DFT results

## monoclinic TaPt3 (space group P21/m)
r2SCANh results
cell volume per atom: 15.5 A^3/atom
lab value: volume 15.35 Å³/atom (diffraction)

## mixed-valence perovskite CsAuBr3
HSE results
computed min. direct gap: 1.59 eV
lab value: optical gap 1.6 eV (distorted perovskite, optical reflectivity)

## MnWO4 (space group P2/c)
revPBE results
a-axis lattice constant: 4.850 Å
lattice constant b: 5.899 Å
lattice parameter c: 5.039 Å
lattice parameter β: 91.25 °
lab value: a = 4.83, b = 5.76, c = 4.998 Å (300 K, neutron powder diffraction, on the paper's own axes)

## orthorhombic NaNO2 (sodium nitrite) (space group Imm2)
revPBE+D3 results
cell volume per atom: 13.7 A^3/atom
lab value: volume 13.00 Å³/atom (30 K, diffraction)

## orthorhombic RuGa2 (space group Fddd)
rVV10 results
computed min. direct gap: 0.73 eV

## zircon-type europium(III) vanadate
vdW-DF3-opt2 results
cell volume per atom: 14.1 A^3/atom

## melilite-type Sr2CdGe2OS6
r²SCAN results
E_form: -1.41 eV atom⁻¹

## spinel zinc gallium oxide
r2SCAN+D3 results
remark: the highest of several
ω_LO(q → 0): 676 cm-1

## rock-salt NaCl (space group Fm-3m)
HSE results
remark: of the electrons alone, at long wavelengths
optical refractive index: 1.54
birefringence magnitude: 0.000
lab value: refractive index 1.55 (at 690 nm)

## scheelite-type BaMoO4 (space group I41/a)
PBE+U results
remark: the highest polar mode's
zone-center transverse-optic mode frequency ω_TO: 788 cm-1

## orthorhombic SrMgSnSe4 (space group Fdd2)
HSE results
cell volume per atom: 29.3 A^3/atom
lab value: volume 28.47 Å³/atom (293 K, diffraction)

## alpha-aluminium
rev-vdW-DF2 results
cell volume per atom: 16.4 A^3/atom
lab value: volume 16.60 Å³/atom (diffraction)